{"compound": "HgZn2S2Se", "space_group": "#156", "system": "Li replacing Hg (Li_Hg), 1/4 substitution", "method": "DFT-r2SCAN", "unit cell dimension a [angstrom]": 3.936, "unit-cell parameter c [angstrom]": 9.846, "average bond length at the dopant site (4 nearest neighbors) [angstrom]": 2.373, "change in cell volume per atom [%]": -2.838}
{"compound": "VSn3Se8", "space_group": "#164", "method": "BEEF-vdW", "DOS within ~0.4 eV of EF [states/eV per atom]": 0.613, "spin polarisation near the Fermi level [%]": 39.58, "maximum local spin moment [Bohr magnetons]": 1.275}
{"compound": "Sc3Cu4Sn2", "space_group": "#157", "system": "Zn replacing Cu (Zn_Cu) (9-fold site), 1/12 substitution", "method": "DFT-HSE06", "remark": "doubtful: it includes the strain energy of another functional's geometry", "substitution energy [eV]": -0.42}
{"compound": "(110) Ti8C2N3 surface", "space_group": "#12", "system": "film 10.2 angstroms in thickness", "method": "DFT-r2SCAN", "nearest-neighbor distance averaged over all atoms [angstrom]": 2.044, "z_max − z_min of the slab's atomic positions [angstrom]": 8.688, "shortest interatomic distance [angstrom]": 1.976}
{"compound": "Co2AuCuN", "space_group": "#123", "method": "DFT (LDA)", "magnetic moment per atom [μB/atom]": 0.40}
{"compound": "La3CrAlS7", "space_group": "#173", "system": "neutral S interstitial (S_i), 24-atom host supercell", "method": "PBEsol+DMFT", "maximum long-time d-shell magnetic moment in the paramagnetic phase [Bohr magnetons]": 3.800, "maximum short-time (τ = 0) d-shell moment [Bohr magnetons]": 3.926}
{"compound": "Sc6Cu5Zn", "space_group": "#65", "method": "DFT-HSE06", "remark": "doubtful: it includes the strain energy of another functional's geometry", "E_form [eV/atom]": -0.29}
{"compound": "(001) PtSTe surface", "space_group": "#11", "system": "film 13.4 angstroms in thickness", "method": "vdW-DF2", "vacuum work function [eV]": 4.63}
{"compound": "Nb4AlGeC2", "space_group": "P-6m2", "system": "(11-20) surface, 7.9 Å film", "method": "DFT-PBEsol", "specific surface energy [J/m^2]": 2.70}
{"compound": "Ag3Cu", "space_group": "#187", "method": "HSEsol", "DOS within ~0.2 eV of EF [states/eV per atom]": 0.244, "mean Fermi speed [10⁵ m/s]": 14.61}
{"compound": "(100) Ag2SnS2Te surface", "space_group": "#36", "system": "film 6.1 angstroms in thickness", "method": "r²SCAN+rVV10+SOC", "remark": "doubtful: it includes the strain energy of another functional's geometry", "specific surface energy [J/m^2]": 0.31}
{"compound": "alpha-Ti", "system": "substitutional Ga (Ga_Ti), 1/36 substitution", "method": "DFT-HSE06", "DOS within ~0.4 eV of EF [states/eV per atom]": 0.670}
{"compound": "SrCaAuAl", "space_group": "#38", "system": "neutral Al on the Sr site (Al_Sr), 24-atom supercell, elemental reference states", "method": "DFT (LDA)", "remark": "doubtful: it includes the strain energy of another functional's geometry", "E_form [eV]": 1.13}
{"compound": "Sn2BiTaO6", "space_group": "R3", "system": "Hf substituting for Ta, 1 in 4", "method": "r²SCAN+rVV10", "calculated largest spacing between adjacent energy levels near the Fermi level [eV]": 2.279, "calculated energy gap between occupied and unoccupied states [eV]": 0.000}
{"compound": "GdAgGe", "space_group": "#189", "lab value": "a = 7.165, c = 4.234 Å (diffraction)", "method": "DFT-PBEsol", "theoretical density [g/cc]": 9.190, "nearest-neighbor distance averaged over all atoms [angstrom]": 2.797, "unit cell dimension a [angstrom]": 7.087, "unit-cell parameter c [angstrom]": 4.209, "average nearest-neighbor distance around Ge (CN = 9) [angstrom]": 2.872}
{"compound": "Nb2Ti3C5", "space_group": "#12", "method": "DFT-PBEsol", "bulk modulus B [GPa]": 289}